Formula, Space group, System, Theory, Remark, Formation energy [eV per atom], expt.
O3-NaScO2, -, -, PBEsol, -, -2.94, -
AlBN2, No. 156, -, AM05, -, -1.15, -
lead cadmium zinc selenide Pb6CdZnSe8, No. 10, -, WC, doubtful: it includes the strain energy of another functional's geometry, -0.47, -
Be-Cr-Co compound Be2CrCo, No. 225, -, PBEsol, -, -0.05, -
Ga2B2PSb3, R3m, -, PBEsol, -, 0.15, -
Y4P2Te3, No. 215, -, PET-MAD-S 1.6 (machine-learned potential), -, -1.06, -
MoSi2C3, No. 156, -, PBEsol, -, 0.12, -
Ag2Hg2Cl3Br, Pmm2, -, MACE-MPA-0 (machine-learned potential), doubtful: it relaxed to a cell whose proportions differ from the given one's by over 8%, -0.44, -
B3N2Sb, No. 12, -, rev-vdW-DF2, -, -0.33, -
Fe21Pt2C6, Fm-3m, -, PBE, -, 0.03, -
Ge2ZrSiN4, I-4, -, PET-OMAD-S (machine-learned potential), -, -0.36, -
hafnium titanate (HfTiO4), No. 166, -, SevenNet-l3i5 (machine-learned potential), -, -3.11, "HfTiO4 (orthorhombic alpha-PbO2 type, disordered, Pbcn): formation enthalpy = -2034 kJ/mol (powder, 298 K, oxide-melt solution calorimetry with tabulated oxide enthalpies)"
PrPdInO4, I4mm, -, PBE, -, -1.75, -
Hf-Mn-Al compound HfMn4Al8, No. 139, -, MACE-MPA-0 (machine-learned potential), -, -0.35, -
BiSbS3, -, ultrathin sheet, PBEsol, -, -0.32, -
Hf4CSb4, I4/mmm, -, PBE+rVV10L, doubtful: it includes the strain energy of another functional's geometry, 0.17, -
Hf2Ti3CN4, R-3m, -, r²SCAN, -, -1.79, -
GaAs, P4/mmm, -, PBE, -, 0.18, GaAs (F-43m): formation enthalpy = -71 kJ/mol (298 K)
MgCdHfGeO6, R3, -, revPBE, doubtful: it includes the strain energy of another functional's geometry, -2.06, -
Hf-Nb compound Hf3Nb2, No. 156, -, PBEsol, -, 0.20, -
TiMoCN, No. 156, -, PBEsol, doubtful: it includes the strain energy of another functional's geometry, -0.65, -
SnGe2S3, No. 8, -, r²SCAN, doubtful: it includes the strain energy of another functional's geometry, -0.28, -
Cu2SSe, No. 156, -, SevenNet-0 (machine-learned potential), -, -0.17, -
Fe-Co compound Fe3Co, No. 123, -, vdW-DF-C09, -, -0.02, -
In2PSb, No. 160, -, r²SCAN, doubtful: it includes the strain energy of another functional's geometry, -0.25, -
Pt5S7Se3, No. 156, ordered P3m1 structure with 20% unlike-atom pairs, LDA, doubtful: it includes the strain energy of another functional's geometry, -0.48, -
EuSnO2Cl2, No. 99, -, MACE-MPA-0 (machine-learned potential), -, -1.94, -
molybdenum tungsten oxide MoWO5, No. 107, -, WC, -, -1.98, -
tungsten molybdenum selenide WMoSe4, No. 187, -, rSCAN, doubtful: it includes the strain energy of another functional's geometry, -0.69, -
Zn4SSeTe2, Cm, -, PET-OMat-S (machine-learned potential), -, -0.57, -
Rh-Pt compound RhPt2, No. 164, -, r2SCAN+rVV10, doubtful: it includes the strain energy of another functional's geometry, 0.00, -
barium calcium hafnium oxide BaCaHf2O6, No. 123, -, LDA, doubtful: it includes the strain energy of another functional's geometry, -3.71, -